tungsten monophosphide in P6_3mc, #186 by SCAN (remark: doubtful: it includes the strain energy of another functional's geometry) => E_form 0.23 eV atom⁻¹
B1 gallium monoarsenide by PBE => density of states within about 0.2 eV of the Fermi energy 0.546 states/eV per atom, average v_F 9.558 10⁵ m/s
CdPbSeTe in R3m, #160, biaxially strained by -0.5% in the (0001) plane by PBE (remark: doubtful: the gap is so narrow that the bands may be crossed or inverted) => theoretical direct gap E_g,dir 0.829 eV
InAlN2 in P3m1 by MACE-MPA-0 (machine-learned potential) => mean atomic volume 13.2 A^3/atom
FeCo2Si in Fm-3m, #225 by PBE => average v_F 3.013 10⁵ m/s, G_VRH 88.34 GPa, E_Hill 231.6 GPa, single-crystal elastic constant C11 268.3 GPa, single-crystal elastic constant C12 172.3 GPa, single-crystal elastic constant C44 132.8 GPa
Zn2Sn2Se3Te3 in Cm by PBE+D3(BJ) => ρ 5.871 g/cm³, mean distance to the closest neighbouring atom 2.604 Å, unit-cell edge length a 14.94 Å, cell parameter along the b axis 3.966 Å, c 9.617 Å, lattice parameter β (conventional cell) 101.3 deg
HfTiSi in P6_3/mmc, #194, biaxially strained by +2.4% in the (0001) plane by PBEsol (remark: without LO-TO splitting) => highest Γ-point phonon frequency 321 cm⁻¹
germanium monophosphide, ultrathin sheet, strained +0.5% along both in-plane axes by GLLB-SC => effective mass of electrons 0.27 m_e
Zn3Au in R-3m, #166 by PBE (remark: doubtful) => average v_F 10.82 10⁵ m/s
Bi5AsSe3Te3 in P3m1, #156, biaxially strained by +1% in the (0001) plane by SevenNet-0+D3(BJ) (machine-learned potential) => mean atomic volume 30.3 A^3/atom
GeSi2O6 in C2, #5, -1% uniaxial strain parallel to [001] by PET-OMAD-S (machine-learned potential) (remark: without LO-TO splitting) => highest Γ-point phonon frequency 1085 cm⁻¹
NaSi in C2/c, +1.6% biaxial strain in the (001) plane by PBEsol => mean atomic volume 23.4 A^3/atom [expt.: unstrained NaSi (C2/c): volume 24.23 Å³/atom (293 K, diffraction)]
SiO2 in P6222, -4.5% uniaxial strain along [1-100] by PET-OMAD-S (machine-learned potential) => mean atomic volume 13.6 A^3/atom [expt.: unstrained SiO2 (P6222): volume 13.23 Å³/atom (diffraction)]
RuPbGeTaO6 in F-43m, #216 by PBE => mean atomic volume 12.7 A^3/atom
magnesium silicon diphosphide in I-42d, #122, constrained to the MgSiAs2 lattice by PBEsol (remark: without LO-TO splitting) => highest Γ-point phonon frequency 412 cm⁻¹
rock-salt yttrium monoarsenide by AM05 => density of states within about 0.2 eV of the Fermi energy 0.119 states/eV per atom